AgCuAl (P3m1), at 9 gigapascals by EAM (force field) => volume 14.3 Å³ per atom
CdHgS2 (Pmm2), -3% biaxial strain in the (100) plane by PET-OMat-S (machine-learned potential) => volume 25.7 Å³ per atom
SiSn (Imm2), (001) plane strained biaxially by +1.2% by GFN1-xTB (tight binding) => volume 27.3 Å³ per atom
CaBi<sub>2</sub>SnO<sub>6</sub> (R-3), (0001) plane strained biaxially by -0.75% by PBE => volume 15.4 Å³ per atom
SnPbSeTe (P4/mmm), +1.5% uniaxial strain along [001] by PBEsol => volume 30.3 Å³ per atom
HfPt<sub>2</sub>Se<sub>6</sub> (P-3m1), -1% [1-100] uniaxial strain by PBE+D3(BJ) => volume 21.4 Å³ per atom
TaNbCo6 (P-6m2), -2.4% uniaxial strain along [0001] by PBEsol => volume 11.4 Å³ per atom
tricesium bismuthide (Fm-3m) by PBEsol => volume 48.6 Å³ per atom
Li<sub>2</sub>CdZnP<sub>2</sub> (R3m), -3% [1-100] uniaxial strain by PET-OMat-S (machine-learned potential) => volume 17.2 Å³ per atom
Zr<sub>2</sub>Ag (I4/mmm), -1% [100] uniaxial strain by MACE-MPA-0 (machine-learned potential) => volume 21.4 Å³ per atom [experiment: unstrained Zr2Ag (I4/mmm): volume = 21.08 Å³/atom (diffraction)]
SnGe (P63mc) by GFN1-xTB (tight binding) => volume 28.3 Å³ per atom
TiSiS<sub>2</sub> (Pmm2), +1% [100] uniaxial strain by LDA => volume 16.2 Å³ per atom
Al<sub>3</sub>AsSb<sub>2</sub> (P3m1) by LDA => volume 26.3 Å³ per atom
BeZnSeTe (P3m1) by PBEsol => volume 22.4 Å³ per atom
KSrNb2O6 (P4/mmm) by r²SCAN => volume 13.0 Å³ per atom
Ge<sub>5</sub>S<sub>4</sub>Se<sub>6</sub> (P-3m1), (0001) plane strained biaxially by +1.2% by vdW-DF-C09 => volume 21.2 Å³ per atom